r²SCAN predicts that Co5 Cu1 In6 (Cmmm, no. 65) (remark: doubtful) has an E_f of 0.15 eV per atom.

LC-ωPBE predicts that oxygen (O) (R-3m, no. 166) (at p = 1.5 GPa) has an E_onset (α = 10 μm⁻¹) of 14.49 eV, a reflectance (589 nm) of 1.653 %, a real refractive index (589 nm) of 1.295, an absorption index k at 589 nm of 0.000, a real refractive index (193 nm) of 1.321 and an absorption index k at 193 nm of 0.000. When O2 (solid) at ambient pressure is measured, the refractive index is 1.25 (4 K).

HSE06+D3 predicts that carbon dioxide (CO₂) (P4₂/mnm, no. 136) (at p = 1 GPa) has an atomic volume of 13.7 A^3/atom. Experiment gives CO2 (Pa-3) at ambient pressure a volume of 14.82 Å³/atom (150 K, diffraction).

GGA-PBEsol predicts that FeRh2In (P4/mmm) (P4/mmm order with 33% unlike pairs) has an atomic volume of 14.6 A^3/atom.

HSE gives C1 Ge10 Si1 (Cm, no. 8) a theoretical band gap Eg of 0.00 eV.

PET-MAD-S 1.6 (machine-learned potential) gives Al1 As1 In2 P2 (Cm, no. 8) (lattice parameters set to In₂GaP₂As values) a GH of 33.95 GPa, a polycrystalline Young's modulus (Hill) of 86.95 GPa, a Poisson's ratio νH in the Hill approximation of 0.280, a longitudinal wave speed cL in a polycrystal of 5.016 km s⁻¹, a speed of sound (shear waves, polycrystal) of 2.771 km s⁻¹ and a θD from the mean sound velocity of 315.9 K.

GFN1-xTB (tight binding) predicts that zinc-blende gallium nitride (F-43m, no. 216) ([110] axis strained by -2.4%, remaining dimensions unchanged) has a strain-induced change in total energy of 4.327 meV/atom and an applied uniaxial stress (σ > 0 for tension) of -4.556 GPa.

HSE predicts that L12 uranium trialuminide (remark: not the ground state) has an atomic volume of 19.9 A^3/atom. Experimentally, it has a volume of 19.23 Å³/atom (diffraction).

GGA-PBEsol gives NbWCu2Al4 (C2) an E_f of -0.10 eV per atom.

HSE gives Ba1 Ge1 Ir1 O6 (P312, no. 149) (remark: doubtful: it includes the strain energy of another functional's geometry) an E_f of -1.55 eV per atom.

HSE06+D3 predicts that Se4 Te1 Zr1 (C2/m, no. 12) (-3% biaxial strain parallel to (100)) has an effective mass of electrons of 0.51 m0.

r2SCAN+D3(BJ) predicts that C₇H₈N₄S (P2₁, no. 4) (remark: doubtful: two programs disagree under rVV10) has a lattice parameter a of 4.286 Å.